Calculations on SnWO5 (space group C2) with r2SCAN yield a formation energy from the elements of -2.0 eV/atom. With AM05, we obtain for AuPd2NiSn2 (space group P3m1) a formation energy from the elements of -0.3 eV/atom. Calculations on MnFe2Al4 (space group R-3m) with HSE06 (remark: doubtful: it includes the strain energy of another functional's geometry) yield a formation energy from the elements of -0.1 eV/atom. With PET-OMat-S (machine-learned potential), we obtain for TaNbMn2Cr2 (space group Imm2) a formation energy from the elements of -0.1 eV/atom. With RPA@r2SCAN, we obtain for Cu3AgO4 (space group Cmmm) a formation energy from the elements of -0.5 eV/atom. With PBEsol, we obtain for Sr2LiAgP2 (space group Pmm2) a formation energy from the elements of -0.8 eV/atom. Calculations on MnFe3Co (space group I4mm) with PBEsol yield a formation energy from the elements of 0.0 eV/atom. With r2SCAN, we obtain for Au2NiSn (space group P4/nmm) a formation energy from the elements of 0.0 eV/atom. With BEEF-vdW, we obtain for Hf2NbSnS8 (space group P2/m) a formation energy from the elements of -1.2 eV/atom. With SCAN+rVV10, we obtain for Y2AuCu (space group Fm-3m) a formation energy from the elements of -0.7 eV/atom. Calculations on ordered Mg0.8Hg0.2O (space group I4/m) with PBEsol yield a formation energy from the elements of -2.2 eV/atom. With r2SCAN, we obtain for Pt2Cu3Al5 (space group P4/mmm) a formation energy from the elements of -0.5 eV/atom. With HSE06, we obtain for MgCd2HgTe4 (space group P3m1) (P3m1 chemical order, 30% hetero-pairs) a formation energy from the elements of -0.6 eV/atom. With PBEsol, we obtain for InGa5P3Sb3 (space group P3m1) a formation energy from the elements of -0.1 eV/atom. Calculations on Lu3InC (space group Pm-3m) with SCAN yield a formation energy from the elements of -0.7 eV/atom. Measurements on FeCo2Ga (Fm-3m) find a formation enthalpy of -103 kJ/mol, or -0.267 eV per atom (give or take 0.027, at 298 K, by direct synthesis calorimetry). Calculations on FeCo2Ga (space group P4/mmm) with RPA@PBEsol (remark: doubtful: it includes the strain energy of another functional's geometry) yield a formation energy from the elements of -0.2 eV/atom. Calculations on CaFeOSe (space group P21) with r2SCAN yield a formation energy from the elements of -1.8 eV/atom. Calculations on Co3Cu5 (space group P4/mmm) with HSE06 (remark: doubtful: it includes the strain energy of another functional's geometry) yield a formation energy from the elements of 0.1 eV/atom. Calculations on AlIn3N3As (space group Pm) with LAK (remark: doubtful: it includes the strain energy of another functional's geometry) yield a formation energy from the elements of -0.3 eV/atom. With MACE-MPA-0 (machine-learned potential), we obtain for V2IrCo (space group R-3m) (remark: not the ground state) a formation energy from the elements of -0.2 eV/atom. With r2SCAN, we obtain for TiV2CN2 (space group I4/mmm) (remark: doubtful: it includes the strain energy of another functional's geometry) a formation energy from the elements of -1.1 eV/atom. With RPA@r2SCAN, we obtain for Sn2BO3Br (space group P321) a formation energy from the elements of -1.7 eV/atom. Calculations on Al8P4As3Sb (space group P3m1) with MACE-MPA-0 (machine-learned potential) yield a formation energy from the elements of -0.5 eV/atom. Calculations on Al2Ga2S5Se (space group C2) with HSE06 yield a formation energy from the elements of -0.8 eV/atom.